Calculated properties

compound & symmetry & system & method & remark & result & experiment \\
\hline
GaPO4 & I-4 & - & HSE & - & volume 15.4 Å³/atom & GaPO4 (P3121): volume 12.60 Å³/atom (173 K, diffraction) \\
Ti4InPb & Amm2 & 1 + 1 superlattice & GGA-PBEsol & doubtful: it relaxed to a cell whose proportions differ from the given one's by over 8% & volume 18.2 Å³/atom & - \\
monoclinic ThPbS3 & #11 & - & MACE-MPA-0+D3(BJ) (machine-learned potential) & - & formation enthalpy -1.51 eV per atom & - \\
Zr4Mn3Rh & P4/mmm & - & r²SCAN & doubtful: two programs disagree under PBEsol & index of refraction at 589 nm 2.374; extinction coefficient κ (λ = 589 nm) 2.565 & - \\
3R-CuAlO2 & - & - & GGA-PBEsol & - & volume 9.9 Å³/atom & volume 10.04 Å³/atom (diffraction) \\
orthorhombic Co2AlGaGe2 & #26 & 1:1 superlattice & PET-OMat-S (machine-learned potential) & - & formation enthalpy -0.26 eV per atom & - \\
trigonal Sr2AgHgBi2 & #156 & 2:2 superlattice & r²SCAN & - & B0 37 GPa & - \\
Ca6Sn2O & P-3m1 & - & GGA-PBEsol & - & volume 25.6 Å³/atom & - \\
monoclinic Ir2Sn2SeS & #7 & 2:2 superlattice & mTASK & - & calculated energy gap 0.73 eV & - \\
monoclinic AuRhS2 & #13 & - & HISS & - & calculated energy gap 1.33 eV & - \\
trigonal ZrNiCuAl & #164 & - & PBEsol+DMFT & - & long-time d-shell moment in the paramagnet (maximum over sites) 0.061 Bohr magnetons; largest instantaneous d-shell moment m_inst 1.020 Bohr magnetons; effective mass enhancement 1.083 & - \\
orthorhombic Nb5Cr & #65 & - & r²SCAN & - & calculated energy gap 0.00 eV & - \\
FeCoPt2Ni2 & P-6m2 & 2 + 2 superlattice & r²SCAN & - & magnetic moment 1.26 μ_B/atom & - \\
monoclinic Al2TeSSe & #9 & - & r²SCAN & - & calculated energy gap 2.94 eV & - \\
tetragonal Sc2Te3 & #109 & - & WC & - & conduction-band effective mass 2.71 mₑ & - \\
tetragonal LaCoGa2Bi & #123 & - & LDA & - & mean density of states in a window of roughly ±0.4 eV centred on EF 0.660 states/eV per atom & - \\
CdBr2 & - & free-standing 2D crystal, parallel-stacked bilayer with Br directly above non-interfacial Br & PBEsol+D3 & - & calculated minimum direct band gap 2.964 eV & - \\
AgCuCoSn & Pmmm & - & HSE & - & formation enthalpy 0.33 eV per atom & - \\
NiZnGa & P42/mmc & - & SCAN+rVV10 & - & mean density of states in a window of roughly ±0.4 eV centred on EF 0.350 states/eV per atom & - \\
rhombohedral NbSeS & #160 & 2:2 superlattice & r2SCAN+D3(BJ) & - & mass density 5.465 g/cm^3; average nearest-neighbor distance ⟨dNN⟩ 2.535 Å; lattice constant a 3.393 Å; c lattice constant 37.30 Å; avg. distance from Se to its 3 NNs 2.585 Å; avg. distance from S to its 3 NNs 2.487 Å & - \\
orthorhombic Fe3Co & #59 & - & r²SCAN & doubtful: it relaxed to a cell whose proportions differ from the given one's by over 8% & volume 11.8 Å³/atom & - \\
monoclinic Hf2Ta2InGa & #13 & 2:2 superlattice & GGA-PBEsol & - & volume 18.8 Å³/atom & - \\
orthorhombic TaNbB3 & #38 & 1:1 superlattice & PET-OMat-S (machine-learned potential) & - & Voigt–Reuss–Hill shear modulus 203.6 GPa; isotropic Young's modulus in the Voigt–Reuss–Hill (VRH) scheme 490.0 GPa; largest normal-mode wavenumber at the simulation cell's Brillouin-zone center 770.5 cm^-1; Poisson's ratio (Hill) 0.204; polycrystalline longitudinal elastic wave velocity vl 7.384 km s⁻¹; polycrystalline transverse sound velocity 4.505 km s⁻¹ & - \\
tetragonal Zn4SSe3 & #121 & - & GGA-PBEsol & - & harmonic mean of the directional hole effective masses 0.251 mₑ & - \\